formula	space group	case	theory	remark	result	experiment
Sn3Sb2	Pn-3m	+1% biaxial strain in the (001) plane	PET-OMat-S (machine-learned potential)	-	volume per atom 36.5 Å3/atom	-
SiGe	Pmma	-1% biaxial strain in the (100) plane	PBEsol	-	distance from Ge to its farthest first-shell neighbor 2.428 Å; perpendicular strain ε⊥ along the (100) normal 0.512 %	-
ordered InSb₀.₄As₀.₆	#5	-	vdW-DF-cx	-	formation energy -0.10 eV per atom	-
Si₃CGe₂	#8	-	PBEsol	-	volume per atom 17.1 Å3/atom	-
CoAuSb₄	#12	-	vdW-DF2	-	volume per atom 27.9 Å3/atom	-
Ge3Si3N8	Imm2	+1.5% shear strain between [001] and [010]	PBE+D3	-	mh* (harmonic average over directions) 0.784 m₀	-
Th2Sn	I4/mcm	on the lattice of Th2Ge	r²SCAN	-	average nearest-neighbor distance ⟨dNN⟩ 3.147 Å; mean distance between the tin site and the 10 closest atoms 3.168 Å	-
ordered MnS₀.₅Se₀.₅	#187	ε_[11̄00] = +2%, uniaxial	LAK	-	magnetic moment per atom 0.00 μB/atom	-
germanous oxide	-	freestanding sheet	rSCAN	-	ionization energy 5.92 eV	-
SbVSe₄	-	freestanding sheet	HSE06	not the ground state	maximum local spin moment 1.766 μ_B	-
MnCoTe	F-43m	-	PBE	-	theoretical bandgap 0.00 eV	-
Cs₆OCl₄	#167	ε_[112̄0] = +1.6%, uniaxial	PBEsol	-	cell length a 13.13 Å; lattice parameter c 16.47 Å; ρ_calc 3.831 g cm⁻³; average nearest-neighbor distance ⟨dNN⟩ 3.054 Å; minimum first-shell distance around O 2.811 Å; distance from O to its farthest first-shell neighbor 2.825 Å	unstrained Cs6OCl4 (R-3c): a = 13.247, c = 16.58 Å (diffraction)
InAlAs2	P-6m2	-	r²SCAN	-	ρ_calc 4.848 g cm⁻³; average nearest-neighbor distance ⟨dNN⟩ 2.547 Å; cell length a 4.412 Å; lattice parameter c 5.927 Å; mean distance between the arsenic site and the 5 closest atoms 2.714 Å	-
Cs₂Cd₃N₂S	#191	using the Cs₂Zn₃N₂S cell parameters	revPBE	-	theoretical smallest direct gap 1.638 eV	-
scandium sesquioxide	#148	-	PBEsol	-	theoretical smallest direct gap 4.149 eV	Sc2O3 (bixbyite, Ia-3): band gap = 6.3 eV
PbGe9	Imm2	-	PBE+SOC	-	theoretical bandgap 0.00 eV	-
barium metatitanate	#221	using the BaTaO₃ cell parameters	BLYP	-	modulus of rigidity (Hill average) 77.15 GPa; E_Hill 186.5 GPa; C11 177.7 GPa; C12 71.31 GPa; C44 98.96 GPa	unstrained BaTiO3 (P4mm): shear modulus = 38 GPa (ceramic, 298 K, about 99% dense, ultrasonic); unstrained BaTiO3 (cubic, Pm-3m): Young's modulus = 120 GPa (ceramic, above Tc), C11 = 214 GPa, C12 = 140 GPa, C44 = 108 GPa (single crystal, paraelectric phase)
ordered GaTe₀.₅Se₀.₅	#187	ε_[112̄0] = +1%, uniaxial	PBE+D3(BJ)	-	energy difference ΔE with respect to the unstrained lattice 0.544 meV per atom; uniaxial tensile stress (negative in compression) 0.715 GPa	-
Au₆AsPO₈	#195	-	LDA	-	theoretical bandgap 0.00 eV	-
LaPb₃	#221	-	LDA	doubtful: it includes the strain energy of another functional's geometry	formation energy -0.51 eV per atom	formation enthalpy = -206 kJ/mol (AuCu3 type, 298 K, calorimetry)
OsPBi	Pmn21	-	BLYP	doubtful: it includes the strain energy of another functional's geometry	formation energy 0.09 eV per atom	-
ZrSi₅N₈	#6	-	MACE-MPA-0 (machine-learned potential)	-	volume per atom 11.6 Å3/atom	-
stannic selenide	-	freestanding sheet, +3% in-plane biaxial strain	MACE-MPA-0 (machine-learned potential)	-	energy difference ΔE with respect to the unstrained lattice 15.92 meV per atom; avg. in-plane σ2D (tension > 0) 1.819 N/m	-
GeSiCSn	#156	under 3 GPa	rev-vdW-DF2	-	volume per atom 17.7 Å3/atom	-
trivanadium tetrasulfide	#12	ferromagnetic (010) sheets with alternating magnetization	PBEsol	-	magnetic moment per atom 0.00 μB/atom	-
nickel trialuminide	#166	ε_[0001] = +0.75%, uniaxial	PBE	-	cell length a 2.855 Å; lattice parameter c 24.82 Å; ρ_calc 3.969 g cm⁻³; average nearest-neighbor distance ⟨dNN⟩ 2.561 Å; minimum first-shell distance around Al 2.473 Å; distance from Al to its farthest first-shell neighbor 2.855 Å	unstrained NiAl3 (Pnma): density = 3.957 g/cm³ (X-ray)
Na₆CSe	#187	-	PBEsol	-	DOS near EF (about ±0.2 eV) 0.217 states/eV per atom	-
ZnHgSSe	#160	-	PBE	-	volume per atom 25.2 Å3/atom	-
YbReMnSb2	P3m1	-0.75% uniaxial strain along [0001]	PBE	4f moments left out	magnetic moment per atom 0.48 μB/atom	-
GaBSb2	R3m	on the lattice of InBSb2	LDA (VWN)	-	DOS near EF (about ±0.2 eV) 0.122 states/eV per atom	-
VMo₂Si₆	#69	ε_biax = +1.5% in the (100) plane	RPBE	-	DOS near EF (about ±0.2 eV) 0.360 states/eV per atom	-
Ga₄TeSe₂S	#156	-	SevenNet-l3i5+D3(BJ) (machine-learned potential)	-	formation energy -0.51 eV per atom	-